DFT results

crystal & symmetry & theory & result & experimental value \\
\hline
NaLi$_{2}$P & R3m & DFT (PBEsol) & shear modulus (Hill average) 19.05 GPa; Young's modulus (Hill average) 45.92 GPa; elastic constant C11 86.63 GPa; elastic constant C12 16.76 GPa; elastic constant C13 2.17 GPa & - \\
TiMoRu$_{2}$ & Cmcm & PET-OMat-S (machine-learned potential) & shear modulus (Hill average) 84.36 GPa; Young's modulus (Hill average) 225.8 GPa; Poisson's ratio (Hill average) 0.338; longitudinal speed of sound in a polycrystal 5.959 km/s; transverse speed of sound in a polycrystal 2.946 km/s; elastic Debye temperature 401.2 K & - \\
RbK4CuO2Te & P4/mmm & DFT (PBEsol) & shear modulus (Hill average) 11.13 GPa; Young's modulus (Hill average) 28.96 GPa; elastic constant C11 44.09 GPa; elastic constant C12 10.63 GPa; elastic constant C13 14.55 GPa & - \\
RuPdP & F-43m & PET-OMAD-S (machine-learned potential) & shear modulus (Hill average) 77.23 GPa; Young's modulus (Hill average) 207.7 GPa; elastic constant C11 429.0 GPa; elastic constant C12 119.3 GPa; elastic constant C44 46.53 GPa; Poisson's ratio (Hill average) 0.344 & - \\
CuY$_{3}$N & Pm-3m & PET-MAD-S 1.6 (machine-learned potential) & shear modulus (Hill average) 51.35 GPa; Young's modulus (Hill average) 128.2 GPa; elastic constant C11 161.2 GPa; elastic constant C12 46.49 GPa; elastic constant C44 47.69 GPa; Poisson's ratio (Hill average) 0.248 & - \\
Y$_{4}$S$_{4}$TeSe & C2/m & PET-OMat-S (machine-learned potential) & shear modulus (Hill average) 23.20 GPa; Young's modulus (Hill average) 59.60 GPa; highest zone-centre vibration of the computed cell 307.9 cm⁻¹; energy of mixing from Y2S2Se and Y2S2Te in the Immm structure 10.89 meV/atom; Poisson's ratio (Hill average) 0.284; longitudinal speed of sound in a polycrystal 4.424 km/s & - \\
aluminum thiophosphate (AlPS$_{4}$) & I-4 & DFT (LDA) & shear modulus (Hill average) 19.07 GPa; Young's modulus (Hill average) 47.50 GPa; elastic constant C11 54.89 GPa; elastic constant C12 4.54 GPa; elastic constant C13 31.36 GPa & - \\
YZnIn$_{2}$ & P4/mmm & PET-OMat-S (machine-learned potential) & shear modulus (Hill average) 28.70 GPa; Young's modulus (Hill average) 73.06 GPa; elastic constant C11 82.11 GPa; elastic constant C12 40.88 GPa; elastic constant C13 36.31 GPa; elastic constant C33 90.87 GPa & - \\
Ga3AlSbAs3 & Pm & DFT (PBEsol) & shear modulus (Hill average) 37.73 GPa; Young's modulus (Hill average) 94.77 GPa; highest zone-centre vibration of the computed cell 335.3 cm⁻¹; energy of mixing from Ga3AlAs4 and Ga3AlSb4 in the Pm structure 13.38 meV/atom; Poisson's ratio (Hill average) 0.256; Vickers hardness (empirical estimate) 5.697 GPa & - \\
Pd$_{2}$Cd$_{5}$Au & Cmmm & PET-MAD-S 1.6 (machine-learned potential) & shear modulus (Hill average) 22.08 GPa; Young's modulus (Hill average) 61.56 GPa; highest zone-centre vibration of the computed cell 172.4 cm⁻¹; Poisson's ratio (Hill average) 0.394; longitudinal speed of sound in a polycrystal 3.371 km/s; transverse speed of sound in a polycrystal 1.411 km/s & - \\
Ga$_{4}$TeSe$_{5}$ & P1 & PET-OMat-S (machine-learned potential) & shear modulus (Hill average) 18.83 GPa; Young's modulus (Hill average) 45.70 GPa; highest zone-centre vibration of the computed cell 261.0 cm⁻¹; energy of mixing from Ga2Se3 and Ga2Te3 in the Cc structure 11.21 meV/atom; Poisson's ratio (Hill average) 0.214; longitudinal speed of sound in a polycrystal 3.253 km/s & - \\
Ga4GeSb2Te & I-42m & PET-MAD-S 1.6 (machine-learned potential) & shear modulus (Hill average) 29.23 GPa; Young's modulus (Hill average) 73.41 GPa; elastic constant C11 75.66 GPa; elastic constant C12 36.69 GPa; elastic constant C13 36.87 GPa; elastic constant C33 78.36 GPa & - \\
Zn$_{4}$SiGeO$_{8}$ & F-43m & PET-MAD-S 1.6 (machine-learned potential) & shear modulus (Hill average) 76.10 GPa; Young's modulus (Hill average) 201.8 GPa; elastic constant C11 271.9 GPa; elastic constant C12 154.4 GPa; elastic constant C44 90.47 GPa; Poisson's ratio (Hill average) 0.326 & - \\
InAlO3 & P63/mmc & DFT (PBEsol) & shear modulus (Hill average) 91.25 GPa; Young's modulus (Hill average) 237.1 GPa; elastic constant C11 298.6 GPa; elastic constant C12 151.7 GPa; elastic constant C13 138.7 GPa & - \\
Hf4SeS & P-6m2 & PET-MAD-S 1.6 (machine-learned potential) & shear modulus (Hill average) 66.50 GPa; Young's modulus (Hill average) 166.1 GPa; elastic constant C11 161.8 GPa; elastic constant C12 65.71 GPa; elastic constant C13 77.56 GPa; elastic constant C33 251.4 GPa & - \\
mercuric selenide (HgSe) & Pmmn & DFT (PBEsol) & shear modulus (Hill average) 8.34 GPa; Young's modulus (Hill average) 22.94 GPa; Poisson's ratio (Hill average) 0.375; longitudinal speed of sound in a polycrystal 2.388 km/s; transverse speed of sound in a polycrystal 1.067 km/s; elastic Debye temperature 113.3 K & HgSe (F-43m): shear modulus = 14.8 GPa (isotropic average of measured elastic constants), Poisson's ratio = 0.361 (isotropic average of measured elastic constants); HgSe (zincblende, F-43m): Debye temperature = 151 K (from elastic constants, low-temperature limit) \\
Li$_{4}$Ge$_{4}$As$_{3}$P & R3m & PET-OMat-S (machine-learned potential) & shear modulus (Hill average) 22.67 GPa; Young's modulus (Hill average) 55.38 GPa; elastic constant C11 90.88 GPa; elastic constant C12 18.95 GPa; elastic constant C13 17.58 GPa; elastic constant C33 36.11 GPa & - \\
CaZn$_{2}$SeO$_{6}$ & R3 & DFT (PBEsol) & shear modulus (Hill average) 57.07 GPa; Young's modulus (Hill average) 151.5 GPa; elastic constant C11 257.7 GPa; elastic constant C12 132.8 GPa; elastic constant C13 89.12 GPa & - \\
Ag$_{2}$Ni$_{3}$In & R-3m & PET-OMat-S (machine-learned potential) & shear modulus (Hill average) 38.37 GPa; Young's modulus (Hill average) 103.7 GPa; elastic constant C11 173.2 GPa; elastic constant C12 98.02 GPa; elastic constant C13 85.67 GPa; elastic constant C33 160.4 GPa & - \\
Ag2SnSe3 & Imm2 & MACE-MPA-0 (machine-learned potential) & shear modulus (Hill average) 9.33 GPa; Young's modulus (Hill average) 25.98 GPa; Poisson's ratio (Hill average) 0.392; longitudinal speed of sound in a polycrystal 3.089 km/s; transverse speed of sound in a polycrystal 1.301 km/s; elastic Debye temperature 143.1 K & - \\
SrZnGa$_{2}$Sn & Imm2 & SevenNet-l3i5 (machine-learned potential) & shear modulus (Hill average) 11.31 GPa; Young's modulus (Hill average) 31.20 GPa; Poisson's ratio (Hill average) 0.380; longitudinal speed of sound in a polycrystal 3.163 km/s; transverse speed of sound in a polycrystal 1.393 km/s; elastic Debye temperature 163.6 K & - \\
BaSrMg$_{2}$SiGe & Imm2 & PET-OMat-S (machine-learned potential) & shear modulus (Hill average) 26.43 GPa; Young's modulus (Hill average) 63.48 GPa; highest zone-centre vibration of the computed cell 275.0 cm⁻¹; energy of mixing from BaSrMg2Si2 and BaSrMg2Ge2 in the P4mm structure 0.644 meV/atom; Poisson's ratio (Hill average) 0.201; longitudinal speed of sound in a polycrystal 4.350 km/s & - \\
Sc$_{2}$TiN & Immm & PET-OMAD-S (machine-learned potential) & shear modulus (Hill average) 49.63 GPa; Young's modulus (Hill average) 125.5 GPa; Poisson's ratio (Hill average) 0.264; longitudinal speed of sound in a polycrystal 6.356 km/s; transverse speed of sound in a polycrystal 3.598 km/s; elastic Debye temperature 468.5 K & - \\
Mg$_{6}$TeS$_{5}$ & P31m & DFT (PBEsol) & shear modulus (Hill average) 16.27 GPa; Young's modulus (Hill average) 44.32 GPa; highest zone-centre vibration of the computed cell 357.0 cm⁻¹; energy of mixing from MgTe and MgS in the P63mc structure 14.89 meV/atom; Poisson's ratio (Hill average) 0.362; longitudinal speed of sound in a polycrystal 5.482 km/s & - \\
Zr$_{2}$Co$_{2}$FeNi & C2/m & EAM (force field) & shear modulus (Hill average) 73.56 GPa; Young's modulus (Hill average) 192.9 GPa; Poisson's ratio (Hill average) 0.311; longitudinal speed of sound in a polycrystal 5.656 km/s; transverse speed of sound in a polycrystal 2.964 km/s; elastic Debye temperature 412.4 K & - \\
Ga$_{3}$Al$_{3}$B$_{2}$Sb$_{8}$ & R3m & PET-MAD-S 1.6 (machine-learned potential) & shear modulus (Hill average) 34.77 GPa; Young's modulus (Hill average) 86.64 GPa; elastic constant C11 103.0 GPa; elastic constant C12 32.05 GPa; elastic constant C13 28.49 GPa; elastic constant C33 129.3 GPa & - \\
YTlTe$_{2}$ & C2/m & DFT (PBEsol) & shear modulus (Hill average) 21.67 GPa; Young's modulus (Hill average) 54.10 GPa; Poisson's ratio (Hill average) 0.248; longitudinal speed of sound in a polycrystal 3.060 km/s; transverse speed of sound in a polycrystal 1.771 km/s; elastic Debye temperature 182.5 K & - \\
MgSbSeSI & C2/m & PET-OMat-S (machine-learned potential) & shear modulus (Hill average) 18.15 GPa; Young's modulus (Hill average) 44.41 GPa; highest zone-centre vibration of the computed cell 287.7 cm⁻¹; energy of mixing from MgSbSe2I and MgSbS2I in the C2/m structure -1.336 meV/atom; Poisson's ratio (Hill average) 0.224; longitudinal speed of sound in a polycrystal 3.294 km/s & - \\
YV$_{2}$Al$_{4}$ & I4/mmm & MACE-MPA-0 (machine-learned potential) & shear modulus (Hill average) 69.08 GPa; Young's modulus (Hill average) 169.5 GPa; elastic constant C11 178.7 GPa; elastic constant C12 87.97 GPa; elastic constant C13 47.67 GPa; elastic constant C33 208.1 GPa & - \\
Li2Ga2S3Se & C2 & PET-OMat-S+D3(BJ) (machine-learned potential) & shear modulus (Hill average) 21.89 GPa; Young's modulus (Hill average) 56.91 GPa; highest zone-centre vibration of the computed cell 405.1 cm⁻¹; Poisson's ratio (Hill average) 0.300; longitudinal speed of sound in a polycrystal 4.767 km/s; transverse speed of sound in a polycrystal 2.550 km/s & - \\
Pd7Pb & I4/mmm & PET-OMAD-S (machine-learned potential) & shear modulus (Hill average) 43.55 GPa; Young's modulus (Hill average) 120.2 GPa; elastic constant C11 204.0 GPa; elastic constant C12 139.7 GPa; elastic constant C13 153.2 GPa; elastic constant C33 200.1 GPa & - \\
Cs$_{2}$HgBr & Cmcm & PET-OMat-S (machine-learned potential) & shear modulus (Hill average) 2.93 GPa; Young's modulus (Hill average) 7.64 GPa; Poisson's ratio (Hill average) 0.304; longitudinal speed of sound in a polycrystal 1.565 km/s; transverse speed of sound in a polycrystal 0.831 km/s; elastic Debye temperature 73.38 K & - \\